{"formula": "hexagonal Ti4AlN3", "sg": "P63/mmc", "measured": "band gap 0 eV (a metal, no gap)", "xc": "DFT-PBEsol", "calculated energy gap [eV]": 0.00}
{"formula": "Ac3AsS3", "sg": "R3c", "xc": "DFT (r2SCAN)", "cell volume per atom [Å3/atom]": 27.6}
{"formula": "orthorhombic CoNb5(101)", "sg": "Cmmm", "case": "nonmagnetic calculation", "xc": "DFT (r2SCAN)", "surface formation energy [J/m²]": 2.51}
{"formula": "orthorhombic tungsten trioxide", "sg": "Pnma", "measured": "WO3 (P21/c): smallest direct gap 3.5 eV (direct optical gap, photoelectrochemical), band gap 2.6 eV (bulk), density 7.16 g/cm³ (specific gravity)", "xc": "hybrid DFT (HSE06)", "calculated Eg (direct) [eV]": 3.00, "calculated Eg (with SOC) [eV]": 2.87, "ρ_calc [g/cc]": 7.00}
{"formula": "monoclinic ThSiSeS3", "sg": "C2", "xc": "hybrid DFT (HSE06)", "calculated energy gap [eV]": 2.66}
{"formula": "orthorhombic Pd3LaSi", "sg": "Imma", "xc": "DFT (r2SCAN)", "ρ_calc [g/cc]": 8.23, "formation energy ΔEcp relative to the most competing phases [meV atom⁻¹]": 83, "energy of cohesion [eV atom⁻¹]": 5.01, "total density of states (TDOS) at EF [per eV per atom]": 0.50}
{"formula": "triclinic MoSnO4F2", "sg": "P-1", "xc": "hybrid DFT (HSE06)", "calculated energy gap [eV]": 4.69}
{"formula": "orthorhombic Al2Rh3Ti(001)", "sg": "Cmmm", "case": "sites: 2", "xc": "the study of adsorption in the RPA (on RPBE's orbitals and structures)", "RPA energy of atop CO relative to its most stable non-atop site [eV]": 0.36}
{"formula": "monoclinic Ti29S30", "sg": "Cm", "xc": "DFT-PBEsol", "compression modulus [GPa]": 150}
{"formula": "hexagonal LiNaO(0001)", "sg": "P63/mmc", "xc": "DFT (r2SCAN)", "E_vac − E_VBM [eV]": 2.27}
{"formula": "monoclinic Al2Cu2SeS3", "sg": "C2", "xc": "DFT (r2SCAN)", "shear modulus [GPa]": 37, "Young's modulus (Y) [GPa]": 96}
{"formula": "chalcopyrite BeSiAs2", "xc": "an optimally tuned hybrid (PBE-based)", "tuned percentage of short-range HF exchange [%]": 27.4, "WF spread Ω for the orbital used to tune the hybrid [Å²]": 2.87}
{"formula": "monoclinic Mo2ZnCu2O8", "sg": "P21/c", "xc": "hybrid DFT (HSE06)", "calculated energy gap [eV]": 2.58}
{"formula": "rhombohedral Pd6LaNa2KB2", "sg": "R3m", "xc": "DFT (r2SCAN)", "ρ_calc [g/cc]": 6.58, "formation energy ΔEcp relative to the most competing phases [meV atom⁻¹]": 42, "energy of cohesion [eV atom⁻¹]": 4.07, "total density of states (TDOS) at EF [per eV per atom]": 0.25}
{"formula": "rhombohedral Au2Ta6C3", "sg": "R-3m", "case": "compare: mixture", "xc": "DFT (LDA)", "volume V calculated within the local density approximation (LDA) [Å3/atom]": 13.99, "LDA formation energy [eV atom⁻¹]": -0.536}
{"formula": "rhombohedral AlSi3AsSe6(11-20)", "sg": "R3m", "xc": "r2SCAN+rVV10", "surface formation energy [J/m²]": 0.39}
{"formula": "hexagonal Nb3LaO6", "sg": "P6322", "xc": "a fit to the RPA's screening (on r2SCAN's bands)", "inverse screening length μ [Å⁻¹]": 1.37}
{"formula": "YTiO2N", "sg": "P212121", "xc": "hybrid DFT (HSE06)", "calculated energy gap [eV]": 2.96}
{"formula": "AgMgZnF5", "sg": "C2/c", "xc": "hybrid DFT (HSE06)", "calculated Eg (direct) [eV]": 4.18}
{"formula": "orthorhombic Al4Zn2Ir(111)", "sg": "Cmcm", "case": "slab: large", "xc": "BEEF-vdW, on RPBE's structures", "BEEF-vdW chlorine adsorption energy E_ads [eV]": -1.65, "BEEF-vdW-computed energy of adsorption for OH [eV]": -1.64, "difference in adsorption energies (Cl minus OH) at the BEEF-vdW level [eV]": -0.01}
{"formula": "hexagonal GaInS3", "sg": "P61", "measured": "band gap 2.73 eV (imaging spectroscopic ellipsometry)", "xc": "evGW0 from r2SCAN", "Eg^dir (evGW₀) [eV]": 3.69}
{"formula": "hexagonal Pt4NiSb4", "sg": "P63/mmc", "xc": "DFT (r2SCAN)", "net spin moment [μB/atom]": 0.00}
{"formula": "monoclinic ZnTi2N", "sg": "C2/m", "xc": "DFT (r2SCAN)", "formation energy ΔEcp relative to the most competing phases [meV atom⁻¹]": 53, "total density of states (TDOS) at EF [per eV per atom]": 0.39}
{"formula": "tetragonal sodium aluminate", "sg": "P41212", "xc": "hybrid DFT (HSE06)", "calculated energy gap [eV]": 5.46}
{"formula": "tetragonal Al3CuP2Se2(001)", "sg": "P-4m2", "xc": "DFT (r2SCAN)", "E_vac − E_VBM [eV]": 6.09}
{"formula": "trigonal ScZn2CuO4", "sg": "P-3m1", "xc": "DFT (r2SCAN)", "net spin moment [μB/atom]": 0.00}
{"formula": "Li8Zr7N12", "sg": "C2/m", "xc": "hybrid DFT (HSE06)", "calculated Eg (direct) [eV]": 2.43, "calculated Eg (with SOC) [eV]": 2.03}
{"formula": "orthorhombic beryllium aluminate", "sg": "Pnma", "xc": "r2SCAN (on a learned potential's structures, which DFT didn't relax again where its forces were small, with any size correction from that potential's own relaxations)", "migration energy Em of Cu_i along the easiest route [eV]": 1.12}
{"formula": "tetragonal Be4AsPI2", "sg": "I-42m", "xc": "r2SCAN+rVV10", "compression modulus [GPa]": 58}
{"formula": "orthorhombic CuY2LiSe4", "sg": "Pmc21", "xc": "DFT (r2SCAN)", "r2SCAN-calculated ε_inf": 6.73}
{"formula": "rhombohedral TaScPbBaO6", "sg": "R3m", "xc": "DFT (r2SCAN)", "ρ_calc [g/cc]": 8.00, "formation energy ΔEcp relative to the most competing phases [meV atom⁻¹]": 11, "energy of cohesion [eV atom⁻¹]": 6.41}
{"formula": "orthorhombic Al12Co10SrLi7", "sg": "Amm2", "xc": "DFT (r2SCAN)", "elongation of the equilibrium morphology": 1.01, "flatness of the minimum-surface-energy crystal shape": 3.44, "dominant facet family's share of the equilibrium crystal shape (ECS) area [%]": 63, "⟨γ⟩_Wulff [J/m²]": 0.77, "ΔEf (5 nm particle) [eV atom⁻¹]": -0.211, "sphericity of the equilibrium crystal shape": 0.70}